{"compound": "PdTaF6", "space_group": "C2/m", "system": "sheet, 1 layer", "method": "vdW-DF3-opt2", "remark": "doubtful: it includes the strain energy of another functional's geometry", "E_form [eV/atom]": -2.47}
{"compound": "Bi8Se3", "space_group": "C2/m", "system": "P_{Se} (6-fold site), 1 in every 9 substituted", "method": "r²SCAN+D4", "remark": "doubtful", "substitutional energy [eV]": 0.97}
{"compound": "bcc niobium", "system": "Zn_{Nb}, 1 in every 32 substituted", "method": "PBEsol", "substitutional energy [eV]": 0.05}
{"compound": "(10-10)-oriented In3Se surface", "space_group": "R-3m", "system": "4.5 Å thick layer", "method": "LDA", "DOS within ~0.2 eV of E_F [states/eV per atom]": 0.285}
{"compound": "LaRh6In5", "space_group": "Cmmm", "method": "HSE06", "DOS within ~0.4 eV of E_F [states/eV per atom]": 0.279}
{"compound": "ordered Ta0.125Nb0.875As0.125P0.875", "space_group": "P2", "method": "v2-sregTM", "DOS within ~0.4 eV of E_F [states/eV per atom]": 0.247}
{"compound": "Au8Ag3Ga2", "space_group": "Cmmm", "system": "neutral Ag vacancy (12-fold site), 26-atom cell, from the pure elements", "method": "r²SCAN+SOC", "remark": "doubtful: it includes the strain energy of another functional's geometry", "energy of formation [eV]": 0.57}
{"compound": "MgVGaO4", "space_group": "Imma", "method": "r2SCAN", "cell parameter a [Å]": 5.810, "b-axis length [Å]": 5.871, "unit-cell parameter c [Å]": 8.393}
{"compound": "Pb7STe6", "space_group": "P-1", "system": "In substituting for Pb (site 4 of 4), 1 in 14", "method": "HSE06", "substitutional energy [eV]": 0.62}
{"compound": "ordered AgIn0.5Ga0.5Te2", "space_group": "I-42m", "system": "Pb_{In}, 1 in every 4 substituted", "method": "HSE06", "calculated E_gap (HOMO-LUMO) [eV]": 0.000}
{"compound": "Y6Ge2As3Se", "space_group": "P-1", "system": "neutral Se-on-Ge antisite, 36-atom cell, from the pure elements", "method": "LDA", "remark": "doubtful: it includes the strain energy of another functional's geometry", "energy of formation [eV]": -3.05}
{"compound": "YRu2Ga2C", "space_group": "P4/mmm", "system": "Cu_{Ru}, 1 in every 8 substituted", "method": "HSE06", "DOS within ~0.4 eV of E_F [states/eV per atom]": 0.327}
{"compound": "Ta3ReSe8", "space_group": "Imm2", "system": "Re_{Ta}[0] (site 2 of 2), 24-atom supercell", "method": "r²SCAN+rVV10", "average outward breathing displacement of the defect's nearest neighbours [Å]": -0.047, "largest displacement of a host atom [Å]": 0.083}
{"compound": "(10-10)-oriented CoAuCuSn3 surface", "space_group": "P-3m1", "system": "10.6 Å thick layer", "method": "HSE06", "calculated E_gap [eV]": 0.00}
{"compound": "platinum monoboride", "system": "thin (11-20)-oriented layer, t ≈ 9 Å, outermost Pt atoms replaced with Ag", "method": "PBEsol", "work function Φ [eV]": 4.11}
{"compound": "platinum tetrafluoride", "space_group": "I41md", "lab value": "PtF4 (Fdd2): formation enthalpy = -681.2 kJ/mol (at 298 K, by solution calorimetry)", "method": "rSCAN", "remark": "doubtful: it includes the strain energy of another functional's geometry", "E_form [eV/atom]": -1.45}
{"compound": "CaHgI2", "space_group": "R-3m", "method": "r²SCAN+SOC", "effective mass of electrons [m_0]": 0.94}
{"compound": "(100)-oriented URh2Ge2 surface", "space_group": "P4/nmm", "system": "4.1 Å thick layer", "method": "HSE03", "remark": "not the ground state; doubtful", "work function Φ [eV]": 3.75}
{"compound": "(11-20)-oriented LaHfAs2 surface", "space_group": "R-3m", "system": "10.0 Å thick layer", "method": "sX-LDA", "calculated E_gap [eV]": 0.00}
{"compound": "Sc5BiSe4", "space_group": "Immm", "system": "V_{Se}[0] (site 2 of 2), 30-atom cell, μ_i = μ_i(pure element)", "method": "PBEsol", "energy of formation [eV]": 3.89}
{"compound": "Ge2Si2C", "space_group": "Imm2", "method": "HSEsol", "DOS within ~0.4 eV of E_F [states/eV per atom]": 0.046}
{"compound": "Ag2TeCl6", "space_group": "R-3", "method": "PBEsol+D3(BJ)", "effective mass of electrons [m_0]": 1.23}
{"compound": "(100)-oriented YWN3 surface", "space_group": "Ama2", "system": "3.7 Å thick layer", "method": "r2SCAN", "IP [eV]": 4.40}
{"compound": "WRhNi6", "space_group": "I4/mmm", "system": "(100) surface, 9.1 Å film", "method": "PBEsol", "work function Φ [eV]": 4.95}